First-principles data

According to r2SCAN, Ir$_{5}$Sr$_{2}$B$_{4}$ [#69] has a logarithmic mean energy of the phonons that couple in r2SCAN of 24.9 meV, a London penetration depth without defects in r2SCAN of 74 nm, a coherence length without defects in r2SCAN of 46 nm, a spread of the superconducting gap over the Fermi surface in r2SCAN of 82 % and a product of λ and the phonons' mean square energy in r2SCAN of 1105 meV².
At the HSE06 level, ZnMnCa$_{2}$Sb$_{2}$F$_{2}$ [#49] shows a theoretical band gap of 1.36 eV.
At the r2SCAN level, hafnium indium carbide MAX phase shows a density of 11.42 g/cm³ and a states at Fermi level of 0.24 per eV per atom. In experiments on Hf2InC (P63/mmc), the density is 11.57 g/cm³ (theoretical density from lattice parameters).
According to r2SCAN+rVV10, AcH3 [P63/m] has an energy of formation of -0.56 eV/atom.
According to HSE06 with spin-orbit coupling, AgGaTe2 [I-42d] has a share of the conduction edge's spins on one axis in HSE06 of 50 %, a spin splitting at the conduction edge in HSE06 of 0.000 meV, a band gap with spin-orbit coupling in HSE06 of 1.19 eV, a share of the valence edge's spins on one axis in HSE06 of 50 %, a spin splitting at the valence edge in HSE06 of 17 meV and a split-off energy of the valence edge in HSE06 of 0.823 eV. Experimentally, it has a band gap of 1.15 eV.
At the rev-vdW-DF2 level, PbTeI$_{6}$ [#146] shows a density of 5.40 g/cm³.
According to r2SCAN, GaCu$_{3}$Ca$_{2}$ [#8] has a phonon-limited resistivity at 300 K along the best direction in r2SCAN of 23.44 μΩ cm, a ratio of the highest to the lowest resistivity by direction in r2SCAN of 2.38, a phonon-limited resistivity at 77 K by Ziman's formula in r2SCAN of 6.40 μΩ cm, a rise of the phonon-limited resistivity with temperature at 300 K in r2SCAN of 0.352 % per K, a Drude lifetime of the electrons at 300 K in r2SCAN of 10.1 fs and a plasma energy in r2SCAN of 3.72 eV.
According to r2SCAN, Tc$_{4}$YLaSi$_{4}$ [#123] (remark: the magnetic order is undecided) has a net moment of 0.00 μB/atom.
According to r2SCAN, for one domain at 0 K, sodium bismuth tungstate [#82] has a size of the longitudinal piezoelectric coefficient d along c of 0.0 pC/N.
According to an optimally tuned hybrid with spin-orbit coupling, TiZnNa$_{2}$Se$_{4}$ [#82] has a theoretical band gap of 3.04 eV.
At the r2SCAN+rVV10 level, CaPb2Cl6 [I4/mmm] shows an energy of formation of -1.87 eV/atom.
At the G0W0 from r2SCAN level, stannous oxide [#45] (start: r²SCAN) shows a least direct gap by G0W0 from r2SCAN of 3.39 eV and an excess of the least direct gap over the band gap by G0W0 from r2SCAN of 0.94 eV. In experiments on SnO (P4/nmm), the smallest direct gap is 2.5 eV.
At the r2SCAN level, NiK$_{2}$P$_{2}$ [#63] shows a density of 2.87 g/cm³, an energy above competing phases of 233 meV/atom, a cohesive energy of 2.98 eV/atom and a states at Fermi level of 0.65 per eV per atom.
According to PBEsol, AlZn [#129] has a resistivity at 300 K of a square wire 8 nm wide of 8.9 μΩ cm.
At the r2SCAN level, InSrLi$_{7}$ [#38] shows a density of 1.90 g/cm³, a cohesive energy of 1.77 eV/atom and a states at Fermi level of 0.464 per eV per atom.
At the r2SCAN+rVV10 level, spinel Sc$_{2}$MgTe$_{4}$ shows a mean electron mass of 0.45 m_e.
According to HSE06, GaSr$_{2}$SbO$_{6}$ [#146] has a theoretical band gap of 4.86 eV. Measurements on GaSr2SbO6 (B-site ordered tetragonal double perovskite, I4/m) find a band gap of 3.83 eV (powder, 300 K, diffuse reflectance).
At the r2SCAN level, Na3Li2ReO6 [C2/m] shows an energy of formation of -1.99 eV/atom.
At the Boltzmann equation in r2SCAN level, SrGe2P2 [P42mc] (temperature: 300) shows a mean lattice thermal conductivity in r2SCAN at 300 K of 1.52 W/(m K), a lattice thermal conductivity in its worst direction at 300 K by the Boltzmann equation in r2SCAN of 1.48 W/(m K), a ratio of the best direction's lattice thermal conductivity to the worst's at 300 K by the Boltzmann equation in r2SCAN of 1.04, a mean width of the phonons, as a share of their frequency, at 300 K by the Boltzmann equation in r2SCAN of 2.7 % and a share of the lattice thermal conductivity that is tunnelling between modes at 300 K by the Boltzmann equation in r2SCAN of 16 %.
At the r2SCAN level, KWO3 [Pm-3m] shows a spin polarisation of the current, negative for the minority spin of 0.0 %, a lowest plasma frequency of any direction of 5.34 eV, a highest plasma frequency of any direction of 5.34 eV, a resistivity times mean free path of 14.1 10⁻¹⁶ Ω m², a resistivity times mean free path, along the best axis of 14.1 10⁻¹⁶ Ω m² and a resistivity times mean free path, along the worst axis of 14.1 10⁻¹⁶ Ω m².
At the r2SCAN+rVV10 level, InMgCl$_{3}$ [#221] shows a theoretical least direct gap of 3.73 eV.
According to an optimally tuned hybrid with spin-orbit coupling, potassium hexafluoroiodate [#148] has a theoretical band gap of 6.86 eV.
At the r2SCAN level, double perovskite barium indium niobate (remark: without LO-TO splitting) shows a top optical phonon of 797 cm-1.
At the r2SCAN level, AlIrBa$_{2}$ [#160] shows a volume of 37.3 Å³/atom.
At the DD-r2SCANH with spin-orbit coupling level, CdLiNaO$_{2}$ [#24] shows a theoretical band gap of 3.58 eV.
At the r2SCAN+rVV10 level, OsSbP [#31] shows a static permittivity of 29.6.
At the HSE06, of the electrons alone, at long wavelengths level, calcium fluoride [#62] shows a birefringence of 0.000 and a refractive index of 1.492. In the lab, CaF2 (Fm-3m) shows a size of the birefringence of 0.0025 (evaporated film, from columnar microstructure, optic axis normal to film). In the lab, CaF2 (fluorspar, Fm-3m) shows a refractive index of 1.434 (at 589 nm).
At the LDA level, BiHgThN [#129] shows a density of 12.19 g/cm³ and a states at Fermi level of 0.27 per eV per atom.
According to HSE06, NaMg3SiAs [P4/nmm] has a theoretical band gap of 1.10 eV.
At the r2SCAN level, InGe7 [P-43m] shows a volume of 24.4 Å³/atom.
According to r2SCAN, Ti4Tc2C5 [P-3m1] has a net moment of 0.00 μB/atom.
At the r2SCAN+D4 level, LiAu(OH)2 [Ibam] shows a density of 5.98 g/cm³ and an energy above competing phases of 83 meV/atom.